Simulation summary

DFT-r2SCAN gives Zr4AuIn3 in P4/mmm, no. 123 a theoretical band gap of 0.0 eV. the bands' velocities (r2SCAN, with PBEsol's spin-orbit correction) predicts that PtS in R-3m, no. 166 (spin-orbit: if heavy) has a plasma energy in r2SCAN, with any correction for spin-orbit coupling of 4.79 eV. r2SCANh predicts that BaZnO2 in P3121 has a net moment of 0.0 μB/atom. DFT-r2SCAN predicts that TlBa2NbO6 in C2/m, no. 12 has a net moment of 0.0 μB/atom. DFT-r2SCAN gives KAu3In4 in C2/m a resistivity at 300 K of a square wire 8 nm wide in r2SCAN of 31.8 μΩ cm. r2SCAN+U+rVV10 predicts that Mn3(SeO3)4 in P21/c, no. 14 (remark: the magnetic order is undecided) has a largest atomic moment of 4.15 μB, a magnetisation of 0.00 T and a lead of parallel spins over the best other order of 0.0 meV per magnetic atom. DFT-r2SCAN gives a (30-1) slab of Ag2B2SeS3 in C2, no. 5 a surface energy of 0.3 J/m2. DFT-r2SCAN predicts that delta-NiIn in Pm-3m has a shear modulus of 46 GPa and a Young's modulus of 124 GPa. DFT-HSE06 predicts that BeAl2SiN4 in Pc, no. 7 (temperature: 300, grain: 20) has a lattice thermal conductivity along c at 300 K by the Boltzmann equation in HSE06 of 125.53 W/(m K). DFT-r2SCAN predicts that ZnAl2Se4 in Fd-3m, no. 227 has a volume of 21 Å³/atom. In the lab, ZnAl2Se4 (I-4) shows a volume of 23.58 Å³/atom (diffraction). DFT-r2SCAN gives TiFeCoSi in F-43m a density of 6.83 g/cm³, an energy above competing phases of 37 meV/atom, a cohesive energy of 5.25 eV/atom and a states at Fermi level of 0.26 per eV per atom. DFT-r2SCAN gives ThSc2Co9 in R-3m, no. 166 a largest atomic moment of 1.84 μB, a magnetisation of 0.80 T, a size of the spin polarisation at Fermi level of 48 % and a lead of parallel spins over the best other order of 42 meV per magnetic atom.